Computed values

* In₄Te₂SeS (space group Pm, No. 6), ultrathin sheet, 2L: LDA mean electron mass 0.16 electron masses
* tantalum tungsten molybdenum selenide (TaWMo₂Se₈) (space group P6̄m2, No. 187), antimony on the molybdenum site (Sb_Mo), 16.7% Sb doping: PBE+D3(BJ) density of states within about 0.4 eV of the Fermi level 0.288 states/eV per atom
* barium strontium titanium oxide (BaSrTiO₄) (space group I4mm, No. 107): HSE06 computed smallest direct gap 3.573 eV
* Ti₃GeO₈ (space group P3m1, No. 156): GGA-PBEsol (remark: doubtful: the cell and its end members may not have kept one structure) energy of mixing from TiO2 and GeO2 in the P63/mmc structure -26.38 meV/atom
* InGa₃AlP₂As₃ (space group Cm, No. 8): PET-OMAD-S (machine-learned potential) longitudinal speed of sound in a polycrystal 4.955 km/s, transverse speed of sound in a polycrystal 2.764 km/s, elastic Debye temperature 323.7 K
* TaSi₃C₄ (space group Cm, No. 8), neutral silicon vacancy (V_Si) (site 3 of 3), 24-atom simulation cell, with respect to the elemental phases: GGA-PBEsol (remark: doubtful: a label or description may not fit the structure that was computed) defect formation energy 0.94 eV
* bismuth silicide (BiSi₁₅) (space group P1, No. 1), well-separated dopants: WC computed gap between filled and empty levels 0.000 eV
* In₂NP(110) slab (space group Pmc2₁, No. 26), thickness t = 16.6 Å: WC electron affinity 4.63 eV
* V (space group Im3̄m, No. 229), neutral lattice vacancy (Vac_V), 32-atom supercell: r²SCAN density of states within about 0.4 eV of the Fermi level 1.411 states/eV per atom
* ordered Si₀.₅Ge₂.₅N₄ (space group R3̄m, No. 166): MACE-MPA-0 (machine-learned potential) shear modulus (Hill average) 160.3 GPa, Young's modulus (Hill average) 381.9 GPa, highest zone-centre vibration of the computed cell 804.0 cm⁻¹, energy of mixing from Si3N4 and Ge3N4 in the Fd-3m structure -0.424 meV/atom
* Sb₃GaSeS₃Te₂ (space group Cm, No. 8), ultrathin sheet, 1-layer-thick film: HSE06@PBE (remark: doubtful) ionization potential 5.87 eV
* NaTl-type LiZn(111) slab, thickness t = 10.5 Å: GGA-PBE density of states within about 0.2 eV of the Fermi level 0.497 states/eV per atom
* Sn₃S₃Te₂Se, ultrathin sheet: HSE03 (remark: doubtful) ionization potential 6.12 eV
* lithium zinc chloride (Li₆ZnCl₈) (space group Fm3̄m, No. 225), neutral copper at an interstitial site (Cuᵢ), 30-atom supercell: GGA-PBEsol computed gap between filled and empty levels 0.000 eV
* intermetallic FeCoNi (space group I4mm, No. 107): PET-OMat-S (machine-learned potential) bulk modulus 171 GPa [measured: FeCoNi (alloy, Fm-3m): bulk modulus 177 GPa (from single-crystal sound velocities)]
* AuIn (space group P4/mmm), (110) surface, 5.3 Å film: GGA-PBE surface energy 0.36 J/m²